Computed values

According to DFT (r2SCAN), thallium antimony disulfide [#4] has a heat of formation of -0.39 eV atom⁻¹.
Measurements on GaP (F-43m) find a formation enthalpy of -103.2 kJ/mol (298 K, tin solution calorimetry). According to r²SCAN+rVV10, zincblende gallium(III) phosphide has a heat of formation of -0.52 eV atom⁻¹.